Simulation summary

compound  space group  system  theory  remark  result  measured
BaSrTi2O6  Fm-3m  -2% biaxial strain in the (111) plane  CHGNet 0.3.0 (machine-learned potential)  -  cell volume per atom 12.4 Å³ per atom  -
SnSi4C5  P3m1  +4.5% uniaxial strain along [11-20], other dimensions held  PBEsol  -  lowest optical-branch frequency at the BZ center (negative for an imaginary mode) 99.26 1/cm; mean clamped-ion dielectric constant 7.855; n_avg (long-wavelength limit, mean over directions) 2.803  -
NaMgSb  No. 129  -  r2SCAN+D4  -  cell volume per atom 27.0 Å³ per atom  volume 27.57 Å³/atom (diffraction)
Sn2Si  No. 44  at a pressure of 4 GPa  SevenNet-0 (machine-learned potential)  -  cell volume per atom 28.3 Å³ per atom  -
FePtNi6  P4/mmm  +3.38% shear strain between [100] and [001]  PBEsol  -  D(E) averaged from about 0.2 eV below to about 0.2 eV above E_F 1.226 states/eV per atom; spin polarization near E_F -61.65 %; largest atomic spin magnetic moment 2.794 μB; strain-induced change in total energy 5.525 meV/atom; shear stress component 4.733 GPa  -
ScLuAl2O6  No. 51  at a pressure of 4 GPa  PBE  -  cell volume per atom 9.7 Å³ per atom  -
Nb2O5  No. 12  -  PBE  -  cell volume per atom 18.3 Å³ per atom  Nb2O5 (C2/c): volume 11.91 Å³/atom (diffraction)
Ni4SiGe3  No. 6  under uniaxial strain of +1% in the [010] direction  r²SCAN  -  longest center-to-vertex distance in the Ge coordination polyhedron 2.814 Å; average lateral strain -0.354 %  -
NaNCO  No. 160  under uniaxial strain of +0.8% in the [0001] direction  PBE  -  lattice constant a 3.672 Å; c-axis length 15.31 Å; theoretical density 1.811 g/cm³; mean nearest-neighbour distance 1.524 Å; shortest N–neighbor distance in the first coordination shell 1.194 Å; longest center-to-vertex distance in the N coordination polyhedron 1.194 Å  unstrained NaNCO (F5_1 type, R3m): density 1.937 g/cm³; unstrained NaNCO (R3m): a = 3.576, c = 15.1 Å
Be  No. 194  -  SevenNet-l3i5 (machine-learned potential)  -  cell volume per atom 7.9 Å³ per atom  volume 8.11 Å³/atom (diffraction)
BaSr2Zr3O9  No. 65  -  WC  -  CBM effective mass 0.48 m₀  -
cubic PbTiO3  -  -  PBE  -  E_f -2.25 eV/atom  PbTiO3 (distorted CaTiO3 type, P4mm): formation enthalpy -286.5 kcal/mol (298 K)
Al3InN4  No. 8  under uniaxial strain of -1.5% in the [010] direction  r²SCAN  -  longest center-to-vertex distance in the In coordination polyhedron 2.119 Å; average lateral strain 0.370 %  -
ZnPbO2  -  2D sheet  PBE  doubtful  electron affinity χ 2.18 eV  -
InGa3Al2N6  No. 8  +1% biaxial strain parallel to (001)  WC  -  computed E_gap 1.62 eV  -
ScAlO3  C2/m  -1.5% uniaxial strain along [100]  PBEsol  -  strain-induced change in total energy 1.587 meV/atom; longitudinal stress in uniaxial tension (+) or compression (−) -2.738 GPa  -
NbTi2Si2Ge  No. 10  -  r²SCAN  -  D(E) averaged from about 0.2 eV below to about 0.2 eV above E_F 0.458 states/eV per atom  -
GaScAl2O6  No. 146  +1.6% biaxial strain parallel to (11-20)  PBE  -  cell volume per atom 10.1 Å³ per atom  -
hP12-WB2  -  -  r2SCAN+rVV10  -  cell volume per atom 9.1 Å³ per atom  volume 8.91 Å³/atom (diffraction)
Si3C2Sn  No. 156  at a pressure of 8 GPa  rev-vdW-DF2  doubtful: the k-mesh, or the interpolation on it, may be too coarse  D(E) averaged from about 0.2 eV below to about 0.2 eV above E_F 0.285 states/eV per atom  -
CdZnO2  No. 115  [110], [001] shear strain component = +3%  PBE  doubtful: the gap is so narrow that the bands may be crossed or inverted  computed direct band gap 0.018 eV  -
AuAlF4  Cmmm  on the lattice of AgAlF4  PBE+D4  -  computed direct band gap 0.800 eV  -
CaMgO2  No. 227  -  r2SCAN+D4  -  computed E_gap 4.58 eV  -
TiSiO4  No. 3  -  PBEsol  doubtful  hole effective mass m_h* harmonically averaged over directions 2.249 m₀  -
FeNiSi4  No. 123  -  PBEsol  -  cell volume per atom 12.7 Å³ per atom  -
Ga2AlSb3  Imm2  -  PBE  -  lattice constant a 4.393 Å; lattice constant b 13.18 Å; c-axis length 6.209 Å; theoretical density 4.913 g/cm³; mean nearest-neighbour distance 2.688 Å  -
MgB2ZrO6  R-3  -2.25% biaxial strain in the (0001) plane, other dimensions held  PBE  doubtful  CBM effective mass 2.83 m₀  -
BaIn2Al2  Imm2  +3.6% biaxial strain in the (001) plane  r2SCAN+D3(BJ)  -  computed E_gap 0.00 eV  -
cubic perovskite KNiF3  No. 221  -  r²SCAN  -  largest atomic spin magnetic moment 1.713 μB  ordered moment 2.2 μB (perovskite, for Ni)
antifluorite Cu2Te  -  -  SevenNet-l3i5 (machine-learned potential)  -  cell volume per atom 19.3 Å³ per atom  -
K2CoNiF6  No. 123  +1% biaxial strain parallel to (001)  PBEsol  doubtful: the cell may not be fully relaxed  lattice constant a 4.033 Å  -
anti-CdI2-type Ti2O  P-3m1  at 6 GPa  GFN1-xTB (tight binding)  -  cell volume per atom 12.1 Å³ per atom  -